First-principles data

Calculations on rhombohedral BrKO₃ (R3m) (+1.6% uniaxial deformation along [1-100]) with GGA-PBE (remark: without LO-TO splitting) yield a highest zone-center phonon frequency of 758 cm⁻¹.
Calculations on rhombohedral Pb₂SeTe (R-3m) with GFN1-xTB (tight binding) yield a volume of 28.0 Å³ per atom.
Calculations on Pd5PtGeSi2 (Amm2) with PET-OMat-S (machine-learned potential) (remark: without LO-TO splitting) yield a highest zone-center phonon frequency of 375 cm⁻¹.
Calculations on orthorhombic IrMoO₈Ru₂ (Imm2) (external pressure of 10 GPa) with revPBE yield a density of states within about 0.4 eV of the Fermi level of 0.437 states/eV per atom.
With GGA-PBE, we obtain for cubic vanadium monohydride (Fm-3m) (with the lattice vectors of NiH) a density of states within about 0.2 eV of the Fermi level of 0.702 states/eV per atom, a mean Fermi velocity of 3.527 10⁵ m/s, an elastic constant C11 of 349.9 GPa, an elastic constant C12 of 394.8 GPa and an elastic constant C44 of -68.53 GPa.
Calculations on Ag2SiO3 (Cmcm) with GGA-PBE yield a hole mass (harmonic mean over directions) of 1.195 m_e.
With GGA-PBE, we obtain for cubic In₃NaP₄Sr (P-43m) (remark: doubtful: the gap is so narrow that the bands may be inverted) a mean electron effective mass of 0.05 electron masses.
Calculations on orthorhombic BaCaO₆Zr₂ (Cmmm) with HSE06@PBE yield a calculated band gap of 4.98 eV.
Measurements on Ni (Fm-3m) find a C12 of 147.3 GPa (cubic, single crystal, 298 K), a C44 of 123.5 GPa (fcc, single crystal, 300 K), an ordered moment of 0.6 μB (fcc, for Ni, 0 K, neutron diffraction), a Poisson's ratio of 0.31 (polycrystal, 295 K), a longitudinal speed of sound of 5777 m/s (fcc, polycrystal) and a transverse speed of sound of 3080 m/s (fcc). With GGA-PBEsol, we obtain for cubic nickel (Fm-3m) an elastic constant C12 of 179.5 GPa, an elastic constant C44 of 151.1 GPa, a largest spin moment on one atom of 0.701 μB, a Poisson's ratio (Hill average) of 0.290, a longitudinal speed of sound in a polycrystal of 6.291 km/s and a transverse speed of sound in a polycrystal of 3.421 km/s.
Calculations on a 2D form of cadmium fluoride (biaxial strain ε∥ = +3%) with WC yield a mean electron effective mass of 0.55 electron masses.
Calculations on tsumoite (bismuth monotelluride) (biaxially strained by +0.8% in the (0001) plane) with PBE+D3(BJ) yield an energy relative to the unstrained cell of 0.930 meV/atom and a mean in-plane stress, positive in tension of 0.522 GPa.
When Fe2O9Se3 (phase not stated) is measured, the formation enthalpy is -1706.2 kJ/mol (298 K). Calculations on hexagonal Fe₂O₉Se₃ (P6₃/m) with PBE+U yield a formation energy of -1.41 eV per atom.